- trigonal YScO₃ (yttrium orthoscandate) [P3m1, No. 156]: MACE-MPA-0+D3(BJ) (machine-learned potential) cell volume per atom 12.4 Å³ per atom
- ZrSe2 [P21/c]: GFN1-xTB (tight binding) cell volume per atom 23.3 Å³ per atom
- rock-salt TaC [Fm-3m], +1% uniaxial strain along [111]: PBE cell volume per atom 11.3 Å³ per atom; vs measured: unstrained TaC (Fm-3m): volume = 11.04 Å³/atom (diffraction)
- BaSrZr2O6 [Amm2], +3% biaxial strain in the (100) plane: rigid-ion Morse (force field) (remark: doubtful) cell volume per atom 15.3 Å³ per atom
- rhombohedral MoAg [R3̄m, No. 166]: EAM (force field) cell volume per atom 17.4 Å³ per atom
- HfTi3O8 [Pmmm]: PET-OMAD-S (machine-learned potential) cell volume per atom 9.5 Å³ per atom
- trigonal WMoN₂ [P3̄m1, No. 164], uniaxial [11̄00] strain of -4.5%: PET-OMat-S (machine-learned potential) cell volume per atom 9.9 Å³ per atom
- monoclinic TaSi₃C₄ [Cm, No. 8], under biaxial strain of +1% in the (100) plane: PBE cell volume per atom 10.9 Å³ per atom
- TaNbN2 [P-6m2], at 3 GPa: r2SCAN+rVV10 cell volume per atom 10.6 Å³ per atom
- orthorhombic InGa₄P₅ [Imm2, No. 44], uniaxial [100] strain of +3%: SevenNet-0 (machine-learned potential) cell volume per atom 22.1 Å³ per atom
- orthorhombic ZrGeO₄ (zirconium orthogermanate) [Pmmm, No. 47]: PBE cell volume per atom 11.6 Å³ per atom; vs measured: ZrGeO4 (I41/a): volume = 10.41 Å³/atom (diffraction)
- orthorhombic TiF₂Br₂ [Cmmm, No. 65], under biaxial strain of +1% in the (010) plane: PBE+D3(BJ) cell volume per atom 24.9 Å³ per atom
- SnSiGe2 [C2/m], +2% biaxial strain in the (001) plane: PBE cell volume per atom 26.4 Å³ per atom
- SnPtSe4 [C2/m], +2.4% biaxial strain in the (100) plane: PBE+D3(BJ) cell volume per atom 22.9 Å³ per atom
- tetragonal KNa₃Ga₆ [I4mm, No. 107], under biaxial strain of +3% in the (001) plane: PET-MAD-S 1.6 (machine-learned potential) cell volume per atom 25.2 Å³ per atom
- cubic AgPt₇ [Fm3̄m, No. 225]: GFN1-xTB (tight binding) cell volume per atom 17.3 Å³ per atom
- AgInTe2 [I-42d]: r2SCAN cell volume per atom 34.1 Å³ per atom; vs measured: volume = 33.02 Å³/atom (diffraction)
- monoclinic In₄S₅Se [C2, No. 5], external pressure of 1 GPa: PBE cell volume per atom 23.1 Å³ per atom
- cubic barium titanium oxide: PBEsol cell volume per atom 12.5 Å³ per atom; vs measured: volume = 12.86 Å³/atom (diffraction)
- Zr3TiPt4Si4 [Pm]: r2SCAN cell volume per atom 16.0 Å³ per atom
- monoclinic Pb₂ScTaS₆ [C2/m, No. 12]: SevenNet-l3i5 (machine-learned potential) cell volume per atom 23.2 Å³ per atom
- trigonal Ge₅Si [P3m1, No. 156]: LAK cell volume per atom 23.5 Å³ per atom
- rhombohedral Sc₂RuFeO₆ [R3, No. 146]: PBE cell volume per atom 11.2 Å³ per atom
- Ge5C [P-62m]: MACE-MPA-0 (machine-learned potential) cell volume per atom 19.2 Å³ per atom